* L12 In3Y, -4.5% biaxial strain in the (001) plane: DFT-PBEsol theoretical VBM–CBM gap 0.00 eV; vs measured: unstrained In3Y (Pm-3m): band gap 0 eV (a metal, no gap)
* Zn2CdS2Te (P3m1): DFT-HSE06 theoretical VBM–CBM gap 1.24 eV